When zinc titanium nitride [#122] is calculated with PBEsol, the reciprocal of the direction-averaged inverse hole effective mass is 0.926 m0, the Voigt–Reuss–Hill shear modulus is 57.83 GPa, the aggregate Young's modulus Y (VRH) is 156.0 GPa, the elastic stiffness c11 is 219.3 GPa and the elastic stiffness c12 is 140.9 GPa.
We ran rev-vdW-DF2 on LaPtAlO6 [#149] and found that its near-Fermi-level density of states (DOS, window half-width ≈ 0.2 eV) is 0.897 states/eV per atom.
When MgCu2SnTe4 [#38] is calculated with r²SCAN, the ΔE_f is -0.35 eV/atom.
When Na2LiSbSe4 [I-4] is calculated with PBEsol, the a-axis lattice constant is 7.301 Å, the ρ is 3.828 g/cm3 and the average nearest-neighbor distance is 2.650 Å.
When Ba2SrCaS4 [#65] is calculated with HSE06, the energy relative to the P2/m ordering is 37.59 meV per atom.
When Hf2ZnO [#63] is calculated with HSE06, the near-Fermi-level density of states (DOS, window half-width ≈ 0.2 eV) is 0.370 states/eV per atom.
When NaAu3TiTe4 [#215] is calculated with r²SCAN, the reciprocal of the direction-averaged inverse hole effective mass is 0.307 m0.
We ran LAK on TaRh2 [#71] (in the unit cell of TaPd2) and found that its computed band gap E_g is 0.00 eV.
When L12 CrPd3 [#221] ((001) in-plane biaxial strain of +1.6%) is calculated with WC, the magnetic moment is 0.00 Bohr magnetons per atom.
We ran HSE12 on FeRh4ZnSn2 [#123] (remark: not the ground state) and found that its magnetic moment is 0.53 Bohr magnetons per atom.
We ran AM05 on Li2MgF4 [#65] and found that its atomic volume is 10.8 Å³/atom.
When MnPd8 [I4/mmm] (spins alternating (101) planes) is calculated with r²SCAN, the atomic volume is 14.9 Å³/atom.
When MgScPt4Si2 [#38] is calculated with PET-OMAD-S (machine-learned potential), the Voigt–Reuss–Hill shear modulus is 65.23 GPa, the aggregate Young's modulus Y (VRH) is 172.8 GPa, the Poisson's ratio (Hill) is 0.325, the v_L (polycrystal) is 4.548 km s⁻¹, the isotropic aggregate V_S is 2.317 km s⁻¹ and the Debye temperature (elastic) is 310.2 K.
When CaRhP [#131] is calculated with SevenNet-l3i5 (machine-learned potential) (remark: without LO-TO splitting), the highest Γ-point phonon frequency is 447 cm^-1.
When Ni2GeS4 [#227] ((001) in-plane biaxial strain of +3%) is calculated with PBEsol (remark: doubtful), the strain energy is 6.636 meV per atom.
We ran r²SCAN on Re2CrMn3 [R-3m] and found that its computed band gap E_g is 0.00 eV.
We ran PBEsol+DMFT on BaCaCo2Si2 [#99] and found that its maximum dynamically screened moment of a d shell in the paramagnetic state is 0.079 μ_B, its largest instantaneous d-shell magnetic moment is 1.350 μ_B and its quasiparticle mass renormalisation is 1.122.
When TaPt3Se8 [#12] is calculated with r²SCAN+rVV10, the near-Fermi-level density of states (DOS, window half-width ≈ 0.4 eV) is 0.262 states/eV per atom.
When ordered Mg0.5Zn0.5O [#122] ((001) in-plane biaxial strain of +1.5%) is calculated with HSE06, the computed minimum direct energy gap is 3.642 eV and the reciprocal of the direction-averaged inverse hole effective mass is 1.107 m0. In experiments on Mg0.5Zn0.5O (alloy, P63mc), the band gap is 4.5 eV (film).
When lithium chromium oxide [#12] is calculated with PBEsol, the ΔE_f is -2.14 eV/atom.
When FeCo2In [#123] is calculated with rMS-RPBEl, the magnetic moment is 1.29 Bohr magnetons per atom.
When Lu3RhO [R-3c] is calculated with r²SCAN, the ρ is 11.38 g/cm3, the average nearest-neighbor distance is 2.406 Å, the a-axis lattice constant is 6.457 Å, the c-axis lattice parameter is 15.62 Å and the ⟨d⟩ from the Rh site to its 3 NNs is 2.646 Å.
We ran WC on CoCu [#5] and found that its near-Fermi-level density of states (DOS, window half-width ≈ 0.2 eV) is 0.879 states/eV per atom, its spin polarization near E_F is -61.34 % and its largest single-site spin moment (m_max) is 1.659 μ_B.
We ran PBEsol on CdHgZn6Te8 [#8] (-3% axial strain in the [010] direction) and found that its computed band gap E_g is 0.49 eV.